DFT results

YAlO3 (R-3c) | DFT (PBE) | lowest optical phonon at the zone centre (negative if imaginary): 25.06 cm⁻¹ | mean electronic relative permittivity: 4.238 | long-wavelength refractive index (mean over directions): 2.059 | birefringence (extraordinary less ordinary index): -0.047 [lab value: YAlO3 (Pnma): refractive index 1.95 (single crystal, at 370 nm, Ce-activated), size of the birefringence 0.017 (single crystal, at 589 nm); YAlO3 (orthorhombic distorted perovskite (Pbnm), Pnma): electronic permittivity 3.677 (single crystal, along a, 300 K, spectroscopic ellipsometry)]
Al3P2As (P3m1) | DFT (PBEsol) | lowest optical phonon at the zone centre (negative if imaginary): 75.03 cm⁻¹ | mean electronic relative permittivity: 8.703 | long-wavelength refractive index (mean over directions): 2.950 | birefringence (extraordinary less ordinary index): -0.001
BaPtIn (P-6m2) | DFT (PBE) | lowest optical phonon at the zone centre (negative if imaginary): 47.97 cm⁻¹
WTe2, two-dimensional crystal, isotropic in-plane strain of +0.8% | CHGNet 0.3.0 (machine-learned potential) | lowest optical phonon at the zone centre (negative if imaginary): 81.34 cm⁻¹
chalcopyrite AgAlSe2 (I-42d), -1.5% biaxial strain in the (110) plane | DFT (PBE) | lowest optical phonon at the zone centre (negative if imaginary): 24.23 cm⁻¹
HfZrVN3 (P3m1) | PET-OMat-S (machine-learned potential) | lowest optical phonon at the zone centre (negative if imaginary): 115.1 cm⁻¹
V5MoN6 (P-6m2) | PET-OMat-S (machine-learned potential) | lowest optical phonon at the zone centre (negative if imaginary): 105.4 cm⁻¹
CaZn5O6 (P3m1) | rigid-ion Morse (force field) | lowest optical phonon at the zone centre (negative if imaginary): 26.13 cm⁻¹
3R-MoSSe (R3m), +1% uniaxial strain along [11-20] | GFN1-xTB (tight binding) | lowest optical phonon at the zone centre (negative if imaginary): 166.0 cm⁻¹
Li2AuIn (F-43m), under 5 GPa | DFT (PBE) | lowest optical phonon at the zone centre (negative if imaginary): 138.0 cm⁻¹
hcp Au (P6_3/mmc) | DFT (PBE) | lowest optical phonon at the zone centre (negative if imaginary): 39.06 cm⁻¹
Rb2LaLuS4 (C2/m) | MACE-MPA-0 (machine-learned potential) | lowest optical phonon at the zone centre (negative if imaginary): 62.76 cm⁻¹
HfNbSi2O8 (I-4m2) | DFT (PBE) | lowest optical phonon at the zone centre (negative if imaginary): 147.2 cm⁻¹
wurtzite SiC, (11-20) biaxial strain, ε = +1% | GFN1-xTB (tight binding) | lowest optical phonon at the zone centre (negative if imaginary): 234.6 cm⁻¹
Li2O (Fm-3m), (111) biaxial strain, ε = -1% | rigid-ion Morse (force field) | lowest optical phonon at the zone centre (negative if imaginary): 495.3 cm⁻¹
TiMo (Cmmm), -2.4% uniaxial deformation along [010] | DFT (PBE) | lowest optical phonon at the zone centre (negative if imaginary): 164.8 cm⁻¹
Sc2GaN3 (I4/mmm) | DFT (PBE) | lowest optical phonon at the zone centre (negative if imaginary): 49.54 cm⁻¹
anatase-type SnO2, cell parameters taken from ZrO2 | DFT (PBEsol) | lowest optical phonon at the zone centre (negative if imaginary): 140.3 cm⁻¹ | mean electronic relative permittivity: 4.420 [lab value: unstrained SnO2 (P42/mnm): electronic permittivity 4.05 (average over crystal directions)]
Ge3C5 (P-43m), cell parameters taken from Si3C5 | PET-OMAD-S (machine-learned potential) | lowest optical phonon at the zone centre (negative if imaginary): 227.4 cm⁻¹
Cd2SeS (P-4m2), +1% uniaxial strain along [100] | Stillinger-Weber (force field) | lowest optical phonon at the zone centre (negative if imaginary): 117.2 cm⁻¹
NbMoO5 (I4mm) | CHGNet 0.3.0 (machine-learned potential) | lowest optical phonon at the zone centre (negative if imaginary): -145.1 cm⁻¹
CaC2-type BaO2, +2% uniaxial deformation along [100], cell otherwise fixed | DFT (PBEsol) | lowest optical phonon at the zone centre (negative if imaginary): 131.2 cm⁻¹ | mean electronic relative permittivity: 3.654 | long-wavelength refractive index (mean over directions): 1.911 [lab value: unstrained BaO2 (I4/mmm): refractive index 1.85 (at 589 nm, greatest principal value)]
MgZnGe2O6 (R3) | SevenNet-l3i5 (machine-learned potential) | lowest optical phonon at the zone centre (negative if imaginary): 122.5 cm⁻¹
In2AlBi3 (P3m1) | DFT (PBEsol) | lowest optical phonon at the zone centre (negative if imaginary): 15.97 cm⁻¹